Calculated properties

At the r²SCAN+rVV10 level, CoRhCaP₂ (space group I-4m2) shows a magnetic moment per atom of 0.24 μB per atom. According to HSE06, EuB₂ (space group I4/mmm) (remark: not the ground state) has a magnetic moment per atom of 2.30 μB per atom. At the HSEsol level, Co2CuAl (space group Fm-3m) shows a magnetic moment per atom of 0.87 μB per atom. According to HSE06, L10 CoPt (space group P4/mmm) (-2.4% uniaxial strain along [110]) has a magnetic moment per atom of 1.26 μB per atom. As measured, unstrained CoPt (P4/mmm) has a net moment of 1.2 μB/atom. At the WC level, Ta2CrMn3 (space group R-3m) shows a magnetic moment per atom of 0.46 μB per atom. According to MN15-L, Ga₂NiRh₃ (space group P-3m1) has a magnetic moment per atom of 0.29 μB per atom. According to PBEsol+SOC, CrFe2Pd2 (space group I4/mmm) (remark: doubtful: the result may owe much to the strain of another method's geometry) has a magnetic moment per atom of 0.62 μB per atom. At the LDA level, CoNiAg (space group I4mm) shows a magnetic moment per atom of 0.71 μB per atom. At the PBEsol level, Mn3Si (space group Pm-3n) (on the lattice of Mo3Si) shows a magnetic moment per atom of 1.80 μB per atom. At the PBEsol level, HfZr2VN4 (space group Pmmm) shows a magnetic moment per atom of 0.13 μB per atom. At the r2SCAN level, CuPtCo (space group P4/nmm) shows a magnetic moment per atom of 0.73 μB per atom. According to r2SCAN, Co3Ag2Cu (space group C2/m) (on the lattice of Co3Ag2Al) has a magnetic moment per atom of 0.91 μB per atom. At the HSE06 level, Cu₂NiRh (space group Fm-3m) (on the lattice of RhNiZn2) shows a magnetic moment per atom of 0.39 μB per atom. At the LDA level, CoFeRe (space group P3m1) shows a magnetic moment per atom of 0.72 μB per atom. According to MS-B86bl, CsOsF6 (space group R-3m) (on the lattice of FrOsF6) has a magnetic moment per atom of 0.38 μB per atom. At the WC level, VSnO2 (space group R-3m) shows a magnetic moment per atom of 0.48 μB per atom. According to WC, L12-ordered Pt₃Cr (+1.5% biaxial strain in the (001) plane) has a magnetic moment per atom of 0.66 μB per atom. Experimentally, unstrained Pt3Cr (Cu3Au type, Pm-3m) has a saturation moment per atom of 0.545 μB (0 K, ordered state). At the HISS level, TiHfWO₆ (space group P312) shows a magnetic moment per atom of 0.22 μB per atom. At the HSE06 level, PbNd₃N (space group Pm-3m) (remark: doubtful: the cells may be in different spin or electronic states, so their differences needn't come from the stated change) shows a magnetic moment per atom of 2.21 μB per atom. At the SCAN level, HfCrAs₂ (space group P-3m1) (+2% biaxial strain in the (0001) plane) shows a magnetic moment per atom of 0.00 μB per atom. According to r²SCAN+SOC, Ag₃PdTi₄ (space group P4/mmm) (on the lattice of Sc4PdAg3) has a magnetic moment per atom of 0.71 μB per atom. According to r²SCAN+rVV10, Cu₂ZnMg₂O₅ (space group Imm2) has a magnetic moment per atom of 0.20 μB per atom. According to WC, Pt₂Mn₃ (space group P4/mmm) (-1% uniaxial strain along [100]) (remark: not the ground state; doubtful) has a magnetic moment per atom of 1.78 μB per atom. According to r2SCAN, CoInCu₂Se₄ (space group I-42m) has a magnetic moment per atom of 0.28 μB per atom. At the HSE12 level, FeNi5 (space group P2/m) shows a magnetic moment per atom of 1.33 μB per atom. At the HISS level, AlFe₂ (space group I4/mcm) shows a magnetic moment per atom of 1.84 μB per atom. According to r²SCAN+rVV10, Co₂YSiSb (space group I4mm) has a magnetic moment per atom of 0.29 μB per atom. At the LDA level, CuAg₂Nb (space group P4/mmm) (remark: doubtful: a missing or small moment may come from starting with too little spin, or none) shows a magnetic moment per atom of 0.00 μB per atom. At the PBEsol+SOC level, calcium ferrate(VI) (space group I4₁/a) shows a magnetic moment per atom of 0.00 μB per atom. At the SCAN+rVV10 level, TiAg3 (space group P63/mmc) shows a magnetic moment per atom of 0.40 μB per atom. According to HSEsol, iron platinum (space group Pmma) has a magnetic moment per atom of 0.00 μB per atom. In the lab, FePt (P4/mmm) shows a saturation moment per atom of 1.7 μB (magnetization). According to PBEsol, Ce6IrO12 (space group R-3) has a magnetic moment per atom of 0.16 μB per atom.